DFT results

Compound & Space group & Case & Theory & Remark & Result & measured \\
\hline
B$_4$Mn$_3$ & Immm & - & PET-OMATPES (a learned potential that was trained on r²SCAN), at its own relaxed structure and not DFT's & - & volume 8.1 Å³ per atom & volume = 8.24 Å³/atom (diffraction) \\
C14 Al$_2$Hf & P6$_3$/mmc & - & revPBE & - & formation energy -0.44 eV/atom & - \\
cubic Ba$_2$O$_6$TaY & - & - & r²SCAN+D3 & of the electrons alone, at long wavelengths & index of refraction 2.06; optical birefringence 0.000 & - \\
TbB4 & P4/mbm & - & AM05 & - & volume 10.0 Å³ per atom & volume = 10.22 Å³/atom (diffraction) \\
K$_2$S$_5$Sn$_2$ & C2/c & cell and ions relaxed in r2SCAN+rVV10 & DD-r²SCANH with spin-orbit coupling & - & calculated direct gap E$_g$^dir 3.21 eV & - \\
tetragonal BiClO & - & - & PBE0 & - & calculated direct gap E$_g$^dir 4.96 eV & smallest direct gap = 3.5 eV (298 K, optical absorption) \\
EuGa$_2$Se$_4$ & Fddd & - & PBEsol & - & formation energy -1.02 eV/atom & - \\
strontianite (SrCO3) & Pnma & - & PBE0 & - & elastic stiffness constant C$_{33}$ 104 GPa; elastic stiffness constant C$_{44}$ 35.8 GPa; elastic stiffness constant C$_{66}$ 25.6 GPa & - \\
ilmenite-type MgO$_3$Ti & - & - & optB86b-vdW & - & effective isotropic shear modulus μ 89.2 GPa; polycrystalline elastic modulus E 228 GPa; polycrystalline Poisson's ratio ν 0.276; elastic stiffness constant C$_{11}$ 325 GPa; elastic stiffness constant C$_{12}$ 137 GPa; elastic stiffness constant C$_{13}$ 88.5 GPa & - \\
Heusler Co$_2$SiTi & - & - & vdW-DF2 & - & magnetic moment 0.50 μB per atom & saturation moment per atom = 0.49 μB (L2_1) \\
MnGeO3 & Pbca & - & r2SCAN & - & lattice parameter along the a axis 5.473 Å; unit-cell parameter b 19.322 Å; c-axis lattice parameter 9.256 Å & a = 5.437, b = 19.245, c = 9.228 Å (diffraction, on the paper's own axes) \\
spinel CdIn$_2$O$_4$ & - & single point on the r2SCAN geometry & QSGW & - & calculated direct gap E$_g$^dir 4.20 eV & - \\
cubic CaO$_3$Ti & - & - & PET-OMat (a learned potential that was trained on PBE), at its own relaxed structure and not DFT's & - & formation energy -3.07 eV/atom & CaO3Ti (orthorhombic perovskite, Pnma): formation enthalpy = -1660.6 kJ/mol (298 K) \\
rutile F$_2$Mn & P4$_2$/mnm & structure from r2SCAN with a Hubbard U correction & HSE06 & - & calculated direct gap E$_g$^dir 4.84 eV & band gap = 9.0 eV (rutile) \\
SrZrO3 & Pnma & - & PBE0 & - & calculated direct gap E$_g$^dir 6.13 eV & - \\
LiIn & Fd-3m & - & MS2 & - & elastic stiffness constant C$_{33}$ 43.8 GPa; elastic stiffness constant C$_{44}$ 30.9 GPa; elastic stiffness constant C$_{66}$ 30.9 GPa & C44 = 26.66 GPa (single crystal, 293 K, ultrasonic) \\
galena (PbS) & Fm-3m & - & vdW-DF-cx & - & effective isotropic shear modulus μ 32.7 GPa; polycrystalline elastic modulus E 83.1 GPa; polycrystalline Poisson's ratio ν 0.271; elastic stiffness constant C$_{11}$ 152 GPa; elastic stiffness constant C$_{12}$ 14.6 GPa; elastic stiffness constant C$_{13}$ 14.6 GPa & shear modulus = 33 GPa (cubic, 293 K, polycrystal average from single-crystal data), Young's modulus = 84 GPa (cubic, polycrystal, 293 K, isotropic average from single-crystal data), Poisson's ratio = 0.267 (treated as isotropic solid), C11 = 127 GPa (galena, single crystal, 298 K), C12 = 29.8 GPa (300 K) \\
Li2SiO3 & Cmc21 & - & rev-vdW-DF2 & - & volume 9.9 Å³ per atom & volume = 9.84 Å³/atom (diffraction) \\
BrIn & Cmcm & - & r²SCANh & - & ε$_s$ 52.6 & static permittivity = 34.7 \\
Ba$_3$Er$_2$P$_4$S$_{16}$ & Pbcn & - & rVV10 & - & volume 25.0 Å³ per atom & volume = 24.56 Å³/atom (293 K, diffraction) \\
orthorhombic Bi$_2$S$_3$ & - & - & PBEsol, harmonic, on the crystal relaxed again in that & - & highest Γ-point phonon frequency including LO-TO splitting 289 1/cm & - \\
hcp Re & P63/mmc & - & BLYP & - & volume 15.5 Å³ per atom & volume = 14.71 Å³/atom (diffraction) \\
spessartine (Al$_2$Mn$_3$O$_{12}$Si$_3$) & - & - & BLYP & in its own antiferromagnetic order & magnetic moment 0.00 μB per atom & - \\
Au$_2$Er & I4/mmm & - & LDA & - & lattice parameter along the a axis 3.611 Å; c-axis lattice parameter 8.775 Å & a = 3.665, c = 8.932 Å (CaC2 type) \\